At the MACE-MPA-0 (machine-learned potential) level, ThPSe (P4/nmm) shows a volume of 23 Å³/atom.
At the rev-vdW-DF2 level, a freestanding sheet of SnSSe (two layers, parallel, Se over S) (remark: doubtful) shows an EA of 5.9 eV.
At the GGA-PBE level, ordered In0.5Sc0.25Ga0.25N (P3m1) (2 + 2 superlattice) shows a theoretical bandgap energy of 0.8 eV.
According to r2SCAN+rVV10, a freestanding sheet of WSeTe (two layers, turned 180°, Te over Se) (remark: doubtful) has an EA of 4.6 eV.
At the LAK level, YRhAs (I41md) shows a DOS near EF (about ±0.4 eV) of 0.442 states/eV per atom.
According to WC, Pd2BiSn (P-6m2) has a DOS near EF (about ±0.4 eV) of 0.468 states/eV per atom.
At the GGA-PBE level, ordered CuAl0.5In0.5O2 (P3m1) (1 + 1 superlattice) shows a volumetric mass density of 5.706 g/cm³, a mean nearest-neighbour (NN) spacing of 1.971 angstrom, a unit cell dimension a of 3.314 angstrom, a length of lattice vector c of 10.19 angstrom, an average bond length from In to its 4 closest atoms of 2.370 angstrom and an average bond length from Al to its 4 closest atoms of 1.899 angstrom.
At the GGA-PBEsol level, ordered Ru2ZnSn0.5Ge0.5 (P4/mmm) (2 + 2 superlattice) shows a formation energy per atom of -0.1 eV per atom.
According to r²SCAN, HfMoN2 (P-6m2) has a DOS near EF (about ±0.4 eV) of 0.536 states/eV per atom.
According to HSE06@PBE, ordered W0.5Mo0.5SeS (P-6m2) (2 + 2 superlattice) has a theoretical bandgap energy of 1.3 eV. In the lab, W0.5Mo0.5SeS (alloy, P63/mmc) shows an optical gap of 1.74 eV (nanostructure, UV-Vis absorbance).
At the GGA-PBE level, AlInGaSb3 (Pmn21) (2 + 2 superlattice) shows a volumetric mass density of 4.956 g/cm³, a mean nearest-neighbour (NN) spacing of 2.723 angstrom, a unit cell dimension a of 4.500 angstrom, a lattice parameter b of 9.016 angstrom, a length of lattice vector c of 19.05 angstrom and an average bond length from In to its 4 closest atoms of 2.843 angstrom.
According to MACE-MPA-0 (machine-learned potential), ordered LaAl0.5Ga0.5O3 (P4/mmm) (1 + 1 superlattice) has a formation energy per atom of -3.1 eV per atom.
According to optB88-vdW, a freestanding sheet of molybdenum ditelluride (two layers, turned 180°, Te over a hollow) has an EA of 4.1 eV.
According to r²SCAN, a freestanding sheet of tantalum disulfide (two layers, turned 180°, S over S) has an electron work function of 6.1 eV.
According to GGA-PBEsol, FeCo2BSn (P4/mmm) has a DOS near EF (about ±0.4 eV) of 0.913 states/eV per atom, a spin polarization ratio near the Fermi energy of -21.08 % and a largest local magnetic moment (spin contribution) of 0.778 Bohr magnetons.
At the PBE+D3(BJ) level, a freestanding sheet of BiSbSTe2 (two layers, turned 180°, Te over Te) shows a unit cell dimension a of 4.170 angstrom, a mean nearest-neighbour (NN) spacing of 2.960 angstrom, a geometric thickness (center to center of the outermost atoms) of 17.75 angstrom and a center-to-center interlayer distance of 10.78 angstrom.
According to GGA-PBE, TaSnC2 (P63mc) (remark: doubtful: it includes the strain energy of another functional's geometry) has a formation energy per atom of 0.5 eV per atom.
At the GGA-PBEsol level, BaSrZrSnO6 (P4mm) (1 + 1 superlattice) shows a formation energy per atom of -2.9 eV per atom.
According to r²SCAN, Pb4C2SiGe (Pm) (1 + 1 superlattice) has a DOS near EF (about ±0.4 eV) of 0.223 states/eV per atom.
According to LDA, ordered ZnSe0.5S0.5 (Cm) has a volume of 20 Å³/atom.
At the PBE+D3(BJ) level, a freestanding sheet of vanadium disulfide (two layers, parallel, S over V) shows a total magnetic moment per atom of 0.3 μ_B/atom.
At the RPBE level, B2 CuPd (Pm-3m) (1 + 1 superlattice) shows a directionally averaged bare plasma frequency of 5.716 eV and a direction-averaged ρλ of 9.624 10⁻¹⁶ Ω m².
At the GGA-PBEsol level, InGa2N2Sb (Imm2) shows a formation energy per atom of -0.1 eV per atom.
According to PET-OMat-S (machine-learned potential), Li4Ag2BiSb (P-4m2) (2 + 2 superlattice) has a formation energy per atom of -0.4 eV per atom.